When TaHf₃C₄ (P4/mmm) is calculated with PET-MAD-S 1.6 (machine-learned potential) (remark: without LO-TO splitting), the highest zone-center phonon is 628 cm-1. We ran DFT-HSE06 on vacancy-ordered double perovskite Cs2ZrBr6 (Fm-3m) and found that its computed band gap is 4.0 eV. In the lab, Cs2ZrBr6 (Fm-3m) shows an optical gap of 3.76 eV (nanostructure, UV-visible absorption onset). We ran r2SCAN+D3(BJ) on SiS₂ (P4₂/nmc) and found that its volume is 21 Å³/atom. In the lab, SiS2 (I-42d) shows a volume of 21.34 Å³/atom (diffraction). We ran DFT-HSE06 on HfPb₂OS₃ (Immm) and found that its computed band gap is 1.4 eV. We ran DFT-PBEsol on ordered Be₂Zr₀.₅Ti₀.₅ (Immm) ((001) biaxial strain, ε = -0.5%) and found that its volume is 12 Å³/atom. We ran HISS on V₂S₃ (R3̄c) (pressure: 2 GPa) and found that its volume is 15 Å³/atom. When Ti₄Si₂CN (P3̄m1) is calculated with r2SCAN-L, the formation energy is -1.0 eV/atom. When TiNiCuIn (F-43m) is calculated with SCAN+rVV10, the volume is 14 Å³/atom. When In₅P₃AsSb (Cm) ((001) biaxial strain, ε = +0.75%) is calculated with GFN1-xTB (tight binding), the energy relative to the unstrained cell is 0.668 meV/atom and the mean in-plane stress, positive in tension is 0.519 GPa. When AlInAg₂Te₄ (I4̄) is calculated with DFT-PBEsol, the hole mass (harmonic mean over directions) is 0.180 m_e, the shear modulus (Hill average) is 15.88 GPa, the Young's modulus (Hill average) is 42.83 GPa, the elastic constant C11 is 60.98 GPa and the elastic constant C12 is 40.33 GPa. We ran DFT-HSE06 on Hg₂Mg₂Te₃Se (Cm) and found that its highest zone-centre vibration of the computed cell is 284.1 cm⁻¹ and its energy of mixing from MgHgSe2 and MgHgTe2 in the Cm structure is -8.916 meV/atom. We ran HISS on AlB2-type ZrB₂ (P6/mmm) and found that its density of states within about 0.4 eV of the Fermi level is 0.087 states/eV per atom.